Simulation summary

Pb5Sn3 in R3m by optB88-vdW => average volume per atom 40.8 Å³ per atom
SnGeSi2O8 in P2/m by N12 => average volume per atom 9.0 Å³ per atom
Li2CdSnSe2Te2 in C2 by PET-OMat-S (machine-learned potential) => average volume per atom 30.1 Å³ per atom
Pb4SnS4Se in R3m by r²SCAN+rVV10 => average volume per atom 26.3 Å³ per atom
Ru3WO8 in Immm by SevenNet-l3i5 (machine-learned potential) => average volume per atom 11.2 Å³ per atom
MgZnGa in F-43m by GAM => average volume per atom 21.0 Å³ per atom
LiVTe2 in P63/mmc, -1% biaxial strain in the (0001) plane by B1WC => average volume per atom 20.3 Å³ per atom
sodium cadmium phosphate in I-4, +1.5% biaxial strain in the (100) plane by r2SCAN => average volume per atom 15.6 Å³ per atom; vs experimental value: unstrained NaCdPO4 (Pna21): volume 12.71 Å³/atom (diffraction)